[hybrid DFT (HSE06)] Mg2C3 (Pnnm): lattice constant a = 5.266 Å, lattice constant b = 6.399 Å, lattice constant c = 3.720 Å, density = 2.243 g/cm³, mean distance to the nearest neighbour = 1.668 Å, mean distance from Mg to its 5 nearest neighbours = 2.284 Å; vs experiment: a = 5.279 Å (powder X-ray diffraction, on the paper's own axes), density 2.204 g/cm³ (X-ray)
[r²SCAN+D3(BJ)] ordered ZrBr0.5Cl2.5 (Amm2), tellurium replacing bromine, 1-in-4 replacement: lattice constant a = 6.083 Å, lattice constant b = 10.97 Å, lattice constant c = 6.640 Å, mean distance from the doped site to its 2 nearest neighbours = 2.756 Å, change in volume per atom = 1.524 %
[r²SCAN+rVV10] HgS (mercuric sulfide) (C2): lattice constant a = 14.42 Å, lattice constant b = 8.318 Å, lattice constant c = 9.534 Å
[DFT (r2SCAN)] RbTl2NbSe4 (I-42m): lattice constant a = 7.933 Å, lattice constant c = 8.367 Å, density = 5.695 g/cm³, mean distance to the nearest neighbour = 2.744 Å, mean distance from Nb to its 4 nearest neighbours = 2.410 Å
[DFT (PBEsol)] PrPd2Si2 (I4/mmm) (remark: not the ground state): lattice constant a = 4.132 Å, lattice constant c = 10.01 Å, density = 7.970 g/cm³, mean distance to the nearest neighbour = 2.550 Å, shortest distance between two atoms = 2.345 Å; vs experiment: a = 4.223, c = 9.874 Å (ThCr2Si2-type tetragonal, powder X-ray diffraction)
[DFT (r2SCAN)] ordered Si0.5Ge0.5 (Pmmn): lattice constant a = 3.909 Å, lattice constant b = 6.458 Å, lattice constant c = 6.771 Å
[DFT (r2SCAN)] TaCo5 (Cmmm), zirconium replacing tantalum, 1-in-6 replacement: lattice constant a = 3.571 Å, lattice constant b = 11.02 Å, lattice constant c = 3.587 Å, mean distance from the doped site to its 12 nearest neighbours = 2.636 Å, change in volume per atom = 0.979 %
[DFT (r2SCAN)] AlAs (aluminium arsenide), rhenium replacing aluminum, 1-in-27 replacement: lattice constant a = 5.679 Å, mean distance from the doped site to its 4 nearest neighbours = 2.417 Å, change in volume per atom = 0.034 %